Formula & Space group & System & Method & Remark & Result & expt. \\
\hline
Nb3Ti5C4 & Cm, No. 8 & - & r2SCAN & - & a 10.61 Å; lattice parameter b 6.105 Å; c-axis lattice parameter 6.119 Å & - \\
ZnCdTe2 & R3m, No. 160 & Cu-for-Zn substitution, on 1 of 7 sublattice sites & r2SCAN & - & a 4.446 Å; c-axis lattice parameter 22.05 Å; ⟨d⟩ from the doped site to its 4 NNs 2.610 Å; change in average atomic volume -1.162 % & - \\
TiPt4Se10 & P-3m1 & Al substituting for Pt (site 1 of 2), 1 in 12 & r2SCAN+D3(BJ) & - & a 3.691 Å; c-axis lattice parameter 27.02 Å; ⟨d⟩ from the doped site to its 6 NNs 2.532 Å; change in average atomic volume -0.821 % & - \\
Al2Ti3HfC2 & P3m1, No. 156 & - & r2SCAN & - & a 3.114 Å; c-axis lattice parameter 13.87 Å & - \\
rock salt hafnium nitride & - & Gd-for-Hf substitution, on 1 of 16 sublattice sites & PBEsol & - & a 4.524 Å; ⟨d⟩ from the doped site to its 6 NNs 2.336 Å; change in average atomic volume 1.474 % & - \\
In4CuAg & Fmmm, No. 69 & - & r2SCAN & - & a 9.522 Å; lattice parameter b 9.528 Å; c-axis lattice parameter 11.20 Å & - \\
Ga4NP3 & Pmm2, No. 25 & Ge-for-P substitution (site 1 of 2), on 1 of 12 sublattice sites & r2SCAN & - & a 3.664 Å; lattice parameter b 7.465 Å; c-axis lattice parameter 5.223 Å; ⟨d⟩ from the doped site to its 4 NNs 2.373 Å; change in average atomic volume 0.785 % & - \\
red lead & Pbam, No. 55 & Li-for-Pb substitution (site 1 of 2), on 1 of 12 sublattice sites & r2SCAN & - & a 6.480 Å; lattice parameter b 10.08 Å; c-axis lattice parameter 3.447 Å; ⟨d⟩ from the doped site to its 6 NNs 2.307 Å; change in average atomic volume -5.621 % & - \\
NiZr2Ge2 & C2/m, No. 12 & Fe-for-Ni substitution, on 1 of 6 sublattice sites & r2SCAN & - & a 9.894 Å; lattice parameter b 3.954 Å; c-axis lattice parameter 9.710 Å; ⟨d⟩ from the doped site to its 4 NNs 2.401 Å; change in average atomic volume 0.080 % & - \\
LiBi3O4At2 & C2 & Cl substituting for O, 1 in 12 & r2SCAN & - & a 5.764 Å; lattice parameter b 13.82 Å; c-axis lattice parameter 5.804 Å; ⟨d⟩ from the doped site to its 4 NNs 2.730 Å; change in average atomic volume 5.760 % & - \\
Al2DySi2 & P-3m1, No. 164 & - & PBEsol & not the ground state & a 4.143 Å; c-axis lattice parameter 6.603 Å; mass density 4.613 g/cm3; average nearest-neighbor distance 2.577 Å; minimum nearest-neighbour distance 2.490 Å & a = 4.185, c = 6.569 Å (powder, X-ray diffraction) \\
TcKO3 & P21/m, No. 11 & - & r2SCAN & - & a 5.812 Å; lattice parameter b 5.360 Å; c-axis lattice parameter 6.908 Å & - \\